Q: What does GGA-PBEsol give for defect chalcopyrite Ga<sub>2</sub>ZnTe<sub>4</sub> [I-4, No. 82]?
A: The bulk modulus is 35 GPa.
In the lab, Ga2ZnTe4 (alloy, I-42m) shows a bulk modulus of 39.8 GPa (295 K, diamond-anvil X-ray diffraction to 12.1 GPa).